At the RPBE level, a (30-31) slab of hexagonal YNi3Sn2 (space group P6/mmm) (slab: large) shows a RPBE adsorption energy of H of -0.59 eV, a RPBE adsorption energy of S of -1.76 eV and a RPBE adsorption energy difference E_ads(H) − E_ads(S) of 1.17 eV.
According to hybrid DFT (HSE06), orthorhombic CaTaO2N (space group Pmc21) has a HSE06 Fermi surface complexity factor for electrons of 0.9, a HSE06 electron effective mass along the lightest direction of 0.79 m0, a maximum eigenvalue of the electron effective mass tensor at the HSE06 level of 0.87 m0, a minimum vertical separation between the two lowest conduction bands near the CBM (HSE06) of 0.16 eV, an assured Fermi surface complexity factor for electrons from HSE06 of 0.9 and an assured electron density-of-states effective mass (HSE06) of 0.76 m0.
According to DFT (r2SCAN), hexagonal BaMo3Se3 (space group P63/m) has a modulus of rigidity of 33 GPa and a Young modulus of 83 GPa.
At the DFT (r2SCAN) level, orthorhombic Ho4Ni3Zn (space group Pmm2) (remark: 4f moments left out) shows a magnetization M of 0.00 μB/atom.
At the DFT (r2SCAN) level, monoclinic Li24Nb7TcO32 (space group Cm) shows a bulk modulus of 104 GPa.
At the DFT (r2SCAN) level, cubic Th3Pt3Sb4 (space group I-43d) shows a bulk modulus of 121 GPa.
According to DFT (r2SCAN), a neutral Se vacancy in Cu2MgSiSe4 (space group Pmn21) (Se-rich) has a formation enthalpy of 2.91 eV.
According to r2SCAN+rVV10, a (130) slab of orthorhombic Cd2ZnSe3 (space group Imm2) has a surface energy of 0.60 J/m².
According to DFT (r2SCAN), a (111) slab of cubic FePd6Bi (space group Fm-3m) has a r2SCAN-calculated oxygen adsorption energy ΔE_O of 0.25 eV, a r2SCAN-calculated adsorption energy E_ads for CO of -1.58 eV and an E_ads(O) − E_ads(CO) (r²SCAN) of 1.834 eV.
At the DFT-PBEsol level, monoclinic BaAl4Se7 (space group Pc) shows a D_calc of 4.27 g/cc and an E_compound − E_competing phases of 33 meV/atom.
According to the RPA on the spins' coupling (on r2SCAN+U's orbitals), CaVO2 (space group R-3m) has an E_AFM − EFM (RPA) of -124 meV per magnetic atom.
According to DFT (r2SCAN), tetragonal Zr2TaSi2 (space group P4/mbm) has a formation energy from the elements of -0.88 eV per atom.
At the DD-RSH-CAM with spin-orbit coupling level, orthorhombic ordered Mg0.5Cd0.25Zn0.25O (space group Pmn21) shows a calculated VBM–CBM gap of 4.78 eV.
At the hybrid DFT (HSE06) level, monoclinic C6H6ON2S2 (space group P21) shows a calculated minimum vertical gap between the valence and conduction bands of 2.67 eV.
According to the study of a defect (r2SCAN+rVV10, against HSE06's band edges, with one trapped carrier's self-interaction removed), interstitial H (H_i) in monoclinic Sn3WO6 (space group C2/c) has a formation energy of the defect with the Fermi level at mid-gap, under growth conditions that favour it of 1.00 eV.
At the DFT (r2SCAN) level, Cr3S4-type FeTi2S4 (space group C2/m) (remark: with most of the surface rearranged) shows a crystal elongation from the Wulff construction of 1.08, an ECS flatness of 1.16, a proportion of the equilibrium particle surface occupied by the dominant facet type of 53.8 %, an area-weighted mean surface energy from the Wulff construction of 0.52 J/m², an energy of formation of a 5 nm nanocrystal of -1.251 eV per atom and a sphericity of the Wulff shape of 0.84.
At the DFT (r2SCAN) level, monoclinic Ca2Co3O8 (space group C2/m) (remark: the magnetic order is undecided) shows a maximum local magnetic moment of 0.71 μ_B and a μ0M of 0.24 T.
At the HSE06+D3 level, cubic ordered Cd0.25Zn0.75S (space group P-43m) shows a calculated minimum vertical gap between the valence and conduction bands of 3.04 eV, a calculated electronic band gap Eg with SOC included of 3.01 eV, a D_calc of 4.43 g/cc and an E_compound − E_competing phases of 15 meV/atom. When Cd0.25Zn0.75S (alloy, P63mc) is measured, the band gap is 3.2 eV (film, optical absorption).
At the r2SCAN+rVV10 level, a (111) slab of orthorhombic SnSe2 (space group Fdd2) shows a semilocal EA of 4.36 eV and a semilocal IP of 6.19 eV. Experimentally, SnSe2 (P-3m1) has an electron affinity of 5.18 eV (n-type).
At the r2SCAN+rVV10 level, orthorhombic ZnAlPS (space group Pmn21) shows a D_calc of 3.25 g/cc, an E_compound − E_competing phases of -6 meV/atom and a cohesive energy Ec of 3.87 eV per atom.
According to hybrid DFT (HSE06), tetragonal EuIr4In2Ge4 (space group I-42m) has a calculated VBM–CBM gap of 0.34 eV. As measured, it has a band gap of 0.26 eV (optical).
At the r2SCAN+rVV10 level, a (111) slab of tetragonal Zr3Ge (space group P42/n) shows a work function Φ of 3.90 eV.
At the r2SCAN+rVV10 level, tetragonal ordered Cd0.2Zn0.8Se0.8S0.2 (space group I-4) (remark: no self-trapped carrier was found) shows an EST (hole) of 0.00 eV.
According to hybrid DFT (HSE06), orthorhombic K2ZrO3 (space group Pnma) has a calculated VBM–CBM gap of 5.29 eV.